DFT results

When P4Se5 (Pna21) is measured, the volume is 26.48 Å³/atom (diffraction). Calculations on P$_{4}$Se$_{5}$ (Pna2$_{1}$, no. 33) with HSE06+D3 yield an atomic volume of 24.8 Å^3/atom.
Calculations on Cu$_{3}$NiO$_{6}$ (Cmmm, no. 65) with DFT (r2SCAN) yield an atomic volume of 9.7 Å^3/atom.
Calculations on Li$_{5}$Cu(PO$_{4}$)$_{2}$ (Pm, no. 6) with r²SCAN+U yield an atomic volume of 9.9 Å^3/atom.
Experiment gives MgAl2O4 (Fd-3m) a volume of 9.45 Å³/atom (diffraction). With DFT (r2SCAN), we obtain for MgAl$_{2}$O$_{4}$ (I-42d, no. 122) an atomic volume of 13.0 Å^3/atom.